BeTe (beryllium telluride) in No. 216, temperature: 300
functional: Boltzmann equation in PET-MAD, on a structure that the potential relaxed and DFT didn't
directionally averaged lattice contribution to the thermal conductivity at 300 K (MLFF + BTE): 74.67 W m⁻¹ K⁻¹
maximum directional lattice thermal conductivity κ_lat at T = 300 K (BTE with MLIP force constants): 74.67 W m⁻¹ K⁻¹
smallest eigenvalue of κ_lat (ML potential, phonon BTE, T = 300 K): 74.67 W m⁻¹ K⁻¹
κ_L,max/κ_L,min at 300 K (MLIP, BTE): 1.00
average isotopically pure lattice thermal conductivity at 300 K (BTE, machine-learning potential): 123.05 W m⁻¹ K⁻¹
average fractional linewidth Γ/ω at T = 300 K from the phonon BTE with an ML potential: 0.31 %

AlO(OH) (aluminium oxyhydroxide) in No. 31, temperature: 300, grain: 20
functional: Boltzmann equation in PET-MAD, on a structure that the potential relaxed and DFT didn't
directionally averaged lattice contribution to the thermal conductivity at 300 K (MLFF + BTE): 26.06 W m⁻¹ K⁻¹
maximum directional lattice thermal conductivity κ_lat at T = 300 K (BTE with MLIP force constants): 34.19 W m⁻¹ K⁻¹
smallest eigenvalue of κ_lat (ML potential, phonon BTE, T = 300 K): 20.80 W m⁻¹ K⁻¹
κ_L,max/κ_L,min at 300 K (MLIP, BTE): 1.64
average isotopically pure lattice thermal conductivity at 300 K (BTE, machine-learning potential): 26.19 W m⁻¹ K⁻¹
average fractional linewidth Γ/ω at T = 300 K from the phonon BTE with an ML potential: 0.74 %
observed: thermal conductivity = 10.9 W/(m K) (polycrystal, 295 K, time-domain thermoreflectance)

orthorhombic zinc germanium nitride in No. 33, temperature: 300, grain: 20
functional: Boltzmann equation in PET-MAD, on a structure that the potential relaxed and DFT didn't
directionally averaged lattice contribution to the thermal conductivity at 300 K (MLFF + BTE): 68.68 W m⁻¹ K⁻¹
maximum directional lattice thermal conductivity κ_lat at T = 300 K (BTE with MLIP force constants): 73.65 W m⁻¹ K⁻¹
smallest eigenvalue of κ_lat (ML potential, phonon BTE, T = 300 K): 64.12 W m⁻¹ K⁻¹
κ_L,max/κ_L,min at 300 K (MLIP, BTE): 1.15
average isotopically pure lattice thermal conductivity at 300 K (BTE, machine-learning potential): 74.88 W m⁻¹ K⁻¹
average fractional linewidth Γ/ω at T = 300 K from the phonon BTE with an ML potential: 0.71 %

Cu2ZnSnSe4 in Pmn21, temperature: 300
functional: Boltzmann equation in PET-MAD, on a structure that the potential relaxed and DFT didn't
directionally averaged lattice contribution to the thermal conductivity at 300 K (MLFF + BTE): 4.63 W m⁻¹ K⁻¹
maximum directional lattice thermal conductivity κ_lat at T = 300 K (BTE with MLIP force constants): 4.84 W m⁻¹ K⁻¹
smallest eigenvalue of κ_lat (ML potential, phonon BTE, T = 300 K): 4.34 W m⁻¹ K⁻¹
κ_L,max/κ_L,min at 300 K (MLIP, BTE): 1.12
average isotopically pure lattice thermal conductivity at 300 K (BTE, machine-learning potential): 4.68 W m⁻¹ K⁻¹
average fractional linewidth Γ/ω at T = 300 K from the phonon BTE with an ML potential: 2.90 %
observed: Cu2ZnSnSe4 (I-4): thermal conductivity = 3.3 W/(m K) (300 K)